Computed values

BaSr2CaSe4 (space group Cmmm), +0.75% biaxial strain in the (010) plane | DFT (LDA) | volume 29.3 Å³ per atom
ZrPd3B (space group Pm-3m) | DFT-r2SCAN | volume 15.0 Å³ per atom
PbSn2SSe2 (space group P-3m1) | optB88-vdW | formation energy -0.65 eV per atom
AgLiS (space group Cmme) | rSCAN | formation energy -0.83 eV per atom
Al2Mo5Ru (space group P-4m2) | LDA+SOC | density of states within about 0.2 eV of the Fermi level 0.597 states/eV per atom
Mo3Ta4 (space group P6/mmm) | DFT (LDA) | volume 16.7 Å³ per atom
In2SSeTe (space group P21/m) | r2SCAN+D3(BJ) (remark: without LO-TO splitting) | highest zone-center phonon 276 cm⁻¹
Br6SrTh (space group R-3), +1% biaxial strain in the (0001) plane | DFT-PBEsol | lowest optical phonon at the zone centre (negative if imaginary) 33.31 cm⁻¹ | mean electronic relative permittivity 3.427 | long-wavelength refractive index (mean over directions) 1.851 | birefringence (extraordinary less ordinary index) 0.010
NaLaSe2 (space group P-3m1) | PET-OMAD-S (machine-learned potential) | formation energy -1.59 eV per atom
CsH6IrKRb (space group F-43m) | r2SCAN+SOC | volume 16.7 Å³ per atom
Y2RhGe (space group Amm2) | DFT-HSE06 | formation energy -1.00 eV per atom
post-perovskite GeMgO3 (space group Cmcm) | DFT-r2SCAN (remark: without LO-TO splitting) | highest zone-center phonon 754 cm⁻¹; vs expt.: GeMgO3 (R-3): highest zone-centre phonon = 722 cm⁻¹ (powder, Raman and infrared spectroscopy)